Computed values

formula & symmetry & case & measured & theory & remark & result \\
\hline
InAlSb2 & P3m1 & -2.25% biaxial strain in the (0001) plane, other dimensions held & - & hybrid DFT (HSE06) & - & computed minimum direct band gap 1.239 eV \\
HfZr4TiSn2 & C2/m & - & - & DFT (r2SCAN) & - & N(E) within ~0.4 eV of E$_{F}$ 1.134 states/eV per atom; highest Γ-point phonon frequency of the simulation cell 205.8 cm-1; enthalpy of mixing ΔH$_{mix}$ from the I4/mmm end members Zr$_{5}$TiSn$_{2}$ and Hf$_{5}$TiSn$_{2}$ 2.167 meV per atom \\
TlSeO$_{3}$F & No. 11 & - & - & DFT (r2SCAN) & - & cell volume per atom 16.2 Å³ per atom \\
Mo & Im-3m & +0.8% biaxial strain in the (111) plane & Mo (Im-3m): product of resistivity and mean free path = 6.2 10⁻¹⁶ Ω m² (film, 295 K, by Fuchs' model, Fuchs-Sondheimer fit of resistivity against thickness); unstrained Mo (Im-3m): plasma energy = 7.5 eV, plasma energy = 7.46 eV (by Drude fit to optical constants) & DFT-LDA & - & N(E) within ~0.2 eV of E$_{F}$ 0.626 states/eV per atom; ⟨v$_{F}$⟩ 8.069 10⁵ m/s; ħω_p (directional average) 8.977 eV; basal-plane Drude plasma energy ħω_p 8.986 eV; intraband plasma energy for polarisation parallel to the c axis 8.958 eV; (ρλ)_avg over directions 5.731 10⁻¹⁶ Ω m² \\
Hf$_{2}$NbC$_{3}$ & No. 164 & - & - & MS-B86bl & - & formation energy -0.88 eV per atom \\
BaMnGa$_{2}$Ge & No. 123 & +1.2% biaxial strain parallel to (100) & - & PBEsol+DMFT & - & long-time d-shell moment in the paramagnet (maximum over sites) 0.429 μ_B; maximum short-time (τ = 0) d-shell moment 2.031 μ_B; m*/m$_{band}$ 1.323 \\
Hf$_{2}$InN & No. 160 & - & - & MS-B86bl & - & N(E) within ~0.2 eV of E$_{F}$ 0.366 states/eV per atom; ⟨v$_{F}$⟩ 4.797 10⁵ m/s \\
Zr4NiGe & I422 & - & - & DFT (PBEsol) & without LO-TO splitting & highest-frequency Γ mode without LO–TO splitting 253 cm-1 \\
La$_{2}$Ni$_{2}$GaAs & No. 187 & - & - & DFT (PBEsol) & - & room-temperature resistivity 81.8 μΩ·cm \\
AgAlSe$_{2}$O$_{8}$ & No. 12 & - & - & PET-MAD-S 1.6 (machine-learned potential) & - & cell volume per atom 13.0 Å³ per atom \\
TaNi$_{6}$Cd & No. 123 & - & - & LAK & doubtful: it includes the strain energy of another functional's geometry & formation energy -0.01 eV per atom \\
Ti$_{2}$CuAl & No. 123 & - & - & r²SCAN+rVV10 & - & formation energy -0.25 eV per atom \\
MgY$_{2}$Au & No. 123 & - & - & optB88-vdW & - & formation energy -0.53 eV per atom \\
NiAlPSe & No. 160 & - & - & DFT-LDA & - & frequency of the lowest Γ-point optical mode (negative values denote imaginary frequencies) 74.84 cm-1 \\
Sr2Ca4TeS5 & C2 & - & - & r²SCAN+D3(BJ) & - & hole effective mass m$_{h}$* harmonically averaged over directions 0.573 m_e \\
In$_{6}$PSb$_{5}$ & No. 21 & - & - & DFT (r2SCAN) & - & a-axis lattice constant 6.447 Å; lattice parameter b 19.31 Å; c-axis lattice parameter 6.448 Å; D$_{calc}$ 5.497 g/cm^3; ⟨d$_{NN}$⟩ 2.735 Å; minimum first-shell distance around P 2.613 Å \\
Ag3TaSSe3 & R3m & - & - & DFT (r2SCAN) & - & frequency of the lowest Γ-point optical mode (negative values denote imaginary frequencies) 35.86 cm-1; isotropic average of the lattice thermal conductivity tensor at 300 K 1.915 W/m·K; in-plane (⊥ c) lattice thermal conductivity at 300 K 1.766 W/m·K; κ$_{L}$ along the c axis at 300 K 2.214 W/m·K; lattice thermal conductivity (κ$_{xx}$ + κ$_{yy}$ + κ$_{zz}$)/3 at 300 K with one isotope per element 1.923 W/m·K \\
Y$_{2}$SeO$_{5}$ & No. 39 & - & - & r²SCAN+rVV10 & - & cell volume per atom 14.2 Å³ per atom \\
TiCo$_{4}$Au & No. 216 & - & - & PBEsol+DMFT & - & long-time d-shell moment in the paramagnet (maximum over sites) 0.657 μ_B; maximum short-time (τ = 0) d-shell moment 1.629 μ_B; m*/m$_{band}$ 2.063 \\
SnZrCl6 & R-3 & - & - & SOGGA & - & C33 30.21 GPa; C44 15.92 GPa; Poisson's ratio (Hill) 0.233; v$_{L}$ (polycrystal) 2.974 km s⁻¹; polycrystalline shear wave velocity 1.755 km s⁻¹; Debye temperature Θ$_{D}$ from the average sound velocity 192.9 K \\
TaWCu2 & Pm & - & - & WC & - & N(E) within ~0.2 eV of E$_{F}$ 0.498 states/eV per atom; ⟨v$_{F}$⟩ 4.251 10⁵ m/s \\
Hf$_{3}$ZrTi$_{2}$N$_{6}$ & No. 187 & - & - & hybrid DFT (HSE06) & - & computed bandgap 0.00 eV \\
Na$_{2}$Li$_{2}$SnO$_{4}$ & No. 12 & ε_[100] = +1.5%, uniaxial & - & DFT (r2SCAN) & - & computed minimum direct band gap 2.771 eV \\
Mg$_{2}$Zn$_{5}$O$_{7}$ & No. 160 & - & - & hybrid DFT (HSE06) & - & computed minimum direct band gap 2.792 eV \\